Computed values

We ran r2SCAN meta-GGA on BaPbSe2 (Fd-3m) and found that its shear modulus μ is 24 GPa and its Young's modulus E is 61 GPa. When Ba4Sb2Te (I-42d) is calculated with r2SCAN+rVV10, the shear modulus μ is 19 GPa and the Young's modulus E is 48 GPa. When CsMnN2 (Fd-3m) is calculated with r2SCAN meta-GGA, the shear modulus μ is 55 GPa and the Young's modulus E is 144 GPa. When Zr12Co15Al32 (R3m) is calculated with r2SCAN meta-GGA, the shear modulus μ is 91 GPa and the Young's modulus E is 223 GPa. We ran r2SCAN meta-GGA on Sr4YBiSe4 (I4/m) and found that its shear modulus μ is 31 GPa and its Young's modulus E is 75 GPa. When CsRh3O6 (C2/m) is calculated with r2SCAN meta-GGA, the shear modulus μ is 43 GPa and the Young's modulus E is 114 GPa. When DyMo6Se8 (R-3) is calculated with r2SCAN meta-GGA, the shear modulus μ is 39 GPa and the Young's modulus E is 102 GPa. When BaIr2B2 (I4/mmm) is calculated with r2SCAN meta-GGA, the shear modulus μ is 67 GPa and the Young's modulus E is 167 GPa. We ran r2SCAN meta-GGA on AlTi3N2 (P63/mmc) and found that its shear modulus μ is 137 GPa and its Young's modulus E is 332 GPa. We ran r2SCAN+rVV10 on SnGeF4 (P21) and found that its shear modulus μ is 14 GPa and its Young's modulus E is 34 GPa. We ran r2SCAN meta-GGA on Y8AlSi2O16(AsO4) (P1) and found that its shear modulus μ is 57 GPa and its Young's modulus E is 141 GPa. When Ta3Au4 (I4/mmm) is calculated with r2SCAN meta-GGA, the shear modulus μ is 62 GPa and the Young's modulus E is 167 GPa. We ran r2SCAN+rVV10 on Ac2Th (I4/mmm) and found that its shear modulus μ is 21 GPa and its Young's modulus E is 52 GPa. We ran r2SCAN meta-GGA on Nb4GaC3 (P63/mmc) and found that its shear modulus μ is 150 GPa and its Young's modulus E is 370 GPa. When Ca3Pd4Pb13 (Pm-3n) is calculated with r2SCAN meta-GGA, the shear modulus μ is 14 GPa and the Young's modulus E is 38 GPa. When Zr5Ge3Te (Cmcm) is calculated with r2SCAN meta-GGA, the shear modulus μ is 77 GPa and the Young's modulus E is 191 GPa. When SrMnSiO5 (P-1) is calculated with r2SCAN meta-GGA, the shear modulus μ is 72 GPa and the Young's modulus E is 178 GPa. We ran r2SCAN meta-GGA on Be3WN4 (Pnma) and found that its shear modulus μ is 104 GPa and its Young's modulus E is 263 GPa. When Nb2CrBC2 (Cmcm) is calculated with r2SCAN meta-GGA, the shear modulus μ is 211 GPa and the Young's modulus E is 508 GPa. We ran r2SCAN meta-GGA on TiVO4 (Cmmm) and found that its shear modulus μ is 123 GPa and its Young's modulus E is 318 GPa. When TlBaCaY(C2O4)4·8H2O (I-4) is calculated with r2SCAN+rVV10, the shear modulus μ is 8 GPa and the Young's modulus E is 22 GPa. We ran r2SCAN+rVV10 on indium germanate (In2Ge2O7) (P21/c) and found that its shear modulus μ is 55 GPa and its Young's modulus E is 146 GPa. We ran r2SCAN meta-GGA on BaY3Pt4 (Pmmn) and found that its shear modulus μ is 25 GPa and its Young's modulus E is 66 GPa. We ran r2SCAN+rVV10 on TlInBr3 (P21/c) and found that its shear modulus μ is 4 GPa and its Young's modulus E is 10 GPa. When Mg5NbRh4 (Cmmm) is calculated with r2SCAN meta-GGA, the shear modulus μ is 64 GPa and the Young's modulus E is 157 GPa. We ran r2SCAN+rVV10 on CsNaF2 (Pnma) and found that its shear modulus μ is 15 GPa and its Young's modulus E is 41 GPa. When CsLaIr4Ge2Si2 (P4mm) is calculated with r2SCAN meta-GGA, the shear modulus μ is 28 GPa and the Young's modulus E is 74 GPa. When Mg7Sn8GeF48 (R-3) is calculated with r2SCAN meta-GGA, the shear modulus μ is 28 GPa and the Young's modulus E is 57 GPa. We ran r2SCAN meta-GGA on triiron silicide (Fe3Si) (Fm-3m) and found that its shear modulus μ is 50 GPa and its Young's modulus E is 137 GPa. Experimentally, Fe3Si (Fm-3m) has a shear modulus of 88 GPa (experimental value quoted from Rausch and Kayser) and a Young's modulus of 228 GPa (experimental value quoted from Rausch and Kayser). When Nb4O3N (Pm-3n) is calculated with r2SCAN meta-GGA, the shear modulus μ is 158 GPa and the Young's modulus E is 395 GPa. When Hf4Ir2Pd2Sn2SbAs (C2) is calculated with r2SCAN meta-GGA, the shear modulus μ is 67 GPa and the Young's modulus E is 175 GPa. When tin diselenide (SnSe2) (Fdd2) is calculated with r2SCAN+rVV10, the shear modulus μ is 9 GPa and the Young's modulus E is 22 GPa.